Compound & Symmetry & Case & Method & Remark & Result & measured \\
\hline
NiBi & Cmcm & (100) surface, 9.2 Å film & DFT-r2SCAN & - & work function Φ 4.4 eV & - \\
VTi$_{3}$C$_{3}$N & R3m & (11$\bar{2}$0)-oriented surface, 6.0 Å thick & DFT-HSE06 & - & DOS within ~0.2 eV of E$_{F}$ 0.315 states/eV per atom & - \\
HfNb$_{2}$VN$_{4}$ (hafnium niobium vanadium nitride) & P3m1 & (11$\bar{2}$0)-oriented surface, 4.4 Å thick & PBEsol+DMFT & - & theoretical E$_{gap}$ 0.0 eV & - \\
intermetallic Zr$_{6}$MnSnPb & P$\bar{6}$ & - & optPBE-vdW & - & E$_{form}$ -0.3 eV/atom & - \\
B19 VPt & Pmma & (001)-oriented surface, 14.2 Å thick & r2SCAN+SOC & - & DOS within ~0.2 eV of E$_{F}$ 1.105 states/eV per atom & - \\
rock-salt CaO & Fm-3m & Br substituting for O, 1 in 16 & MACE-MPA-0 (machine-learned potential) & - & substitutional energy 4.3 eV & - \\
SnGe$_{2}$S$_{3}$ & P2$_{1}$/m & - & vdW-DF-cx & - & theoretical E$_{gap}$ 0.0 eV & - \\
wurtzite CdSe & P63mc & - & DSH & - & theoretical largest energy gap near the Fermi level 1.759 eV; theoretical electronic gap between occupied and empty levels 1.759 eV & band gap 1.74 eV (hexagonal) \\
intermetallic MnIrPt$_{2}$ & P4/mmm & neutral antisite Mn on the Ir sublattice (Mn$_{Ir}$), cell size N$_{atoms}$ = 32 & OFR2 & doubtful: the run may have ended in a false, metastable or unconverged electronic or spin state & M$_{tot}$ per cell 4.122 μB & - \\
MgZn2-type ScTc$_{2}$ & - & - & PET-OMAD-S (machine-learned potential) & - & E$_{form}$ -0.3 eV/atom & - \\
MgSnF$_{6}$ (magnesium tin fluoride) & R$\bar{3}$ & Bi substitutional on Sn (Bi$_{Sn}$), 1-in-4 replacement & optB86b-vdW & - & M$_{tot}$ per cell 1 μB & - \\
Na$_{4}$MoN$_{2}$SO & P1 & - & DFT-HSE06 & - & E$_{form}$ -0.9 eV/atom & - \\
YScAs & P4/nmm & (100) surface, 12.2 Å film & r2SCAN+SOC & - & work function Φ 3.4 eV & - \\
HfAuCuIn & F-43m & (110) surface, 6.9 Å film & mTASK & - & work function Φ 4.0 eV & - \\
Ta$_{2}$WN$_{3}$ (tantalum tungsten nitride) & P31m & Nb substitutional on Ta (Nb$_{Ta}$), 1-in-12 replacement & DFT-PBEsol & doubtful: the cell's symmetry or starting geometry may have kept it from a lower structure & substitutional energy -0.1 eV & - \\
KFeMo$_{2}$O$_{8}$ (potassium iron molybdenum oxide) & P$\bar{3}$m1 & - & DFT-r2SCAN & - & lattice parameter a 5.685 Å; length of lattice vector c 7.056 Å & - \\
intermetallic Au$_{2}$Al & - & (110)-oriented film, approx. thickness 10 Å, Cu instead of the outermost Au & DFT-r2SCAN & - & theoretical E$_{gap}$ 0.0 eV & - \\
Nb2RuTe4 & C2/m & (110) surface, 3.5 Å film & SevenNet-l3i5 (machine-learned potential) & doubtful & surface energy 0.7 J m⁻² & - \\
K$_{4}$RuN$_{6}$O$_{12}$ & R$\bar{3}$ & neutral N vacancy (V$_{N}$), cell size N$_{atoms}$ = 46 & DFT-r2SCAN & - & theoretical largest energy gap near the Fermi level 1.417 eV; theoretical electronic gap between occupied and empty levels 1.417 eV & - \\
intermetallic Zr$_{3}$RhCo$_{2}$Ga$_{3}$ & P$\bar{6}$2m & (10$\bar{1}$0)-oriented surface, 18.0 Å thick & DFT-r2SCAN & - & theoretical E$_{gap}$ 0.0 eV & - \\
LiNbO2 & P63/mmc & Au substituting for Nb, 1 in 8 & PBEsol+DMFT & - & largest local d moment surviving at long times in the paramagnet 0.225 μB; instantaneous d-shell moment (maximum over sites) 1.498 μB & - \\
Cu4Au4In & Cm & - & DFT-PBEsol & - & theoretical E$_{gap}$ 0.0 eV & - \\
CaSn$_{2}$S$_{5}$ (calcium tin sulfide) & Pmmn & 2D sheet, 2 layers thick & r2SCAN+D3(BJ) & - & hole eff. mass (directional harmonic avg.) 0.708 m₀ & - \\
ScHfIr2 & Immm & - & DFT-PBEsol & - & DOS within ~0.4 eV of E$_{F}$ 0.538 states/eV per atom; isotropic shear modulus μ (Hill approximation) 75.92 GPa; Hill-averaged Young's modulus 202.5 GPa; Poisson's ratio ν$_{H}$ in the Hill approximation 0.334; longitudinal wave velocity of the polycrystalline aggregate 4.480 km s⁻¹; S-wave velocity of the polycrystalline material 2.238 km s⁻¹ & - \\
ScPt2Zn & P63/mmc & - & PET-OMAD-S (machine-learned potential) & - & E$_{form}$ -0.9 eV/atom & - \\
In$_{5}$S$_{8}$ (indium sulfide) & I$\bar{4}$m2 & neutral S vacancy (V$_{S}$) (3-fold site), cell size N$_{atoms}$ = 26 & DFT-HSE06 & - & DOS within ~0.4 eV of E$_{F}$ 0.002 states/eV per atom & - \\
Na2ZrTeO6 & R-3 & - & DFT-PBEsol & - & average electron effective mass 0.52 m₀ & - \\
orthorhombic Ga$_{2}$Se$_{3}$ & - & Al substitutional on Ga (Al$_{Ga}$), 1-in-18 replacement & DFT (LDA) & - & substitutional energy -0.7 eV & - \\
CdCN2 & R-3m & - & DFT-PBEsol & - & volume 13 Å3/atom & volume 13.10 Å³/atom (diffraction) \\
intermetallic TaPtAl & F$\bar{4}$3m & (110)-oriented surface, 19.1 Å thick & MS2 & - & work function Φ 4.4 eV & - \\
Hg2Zn5Se2Te5 & P1 & neutral Zn vacancy (site 5 of 5), 28-atom cell & r2SCAN+D4 & - & theoretical largest energy gap near the Fermi level 1.045 eV; theoretical electronic gap between occupied and empty levels 0.000 eV & - \\
CaGa$_{2}$SiN$_{4}$ & I$\bar{4}$2m & (100)-oriented surface, 9.8 Å thick & DFT-HSE06 & - & theoretical E$_{gap}$ 1.5 eV & - \\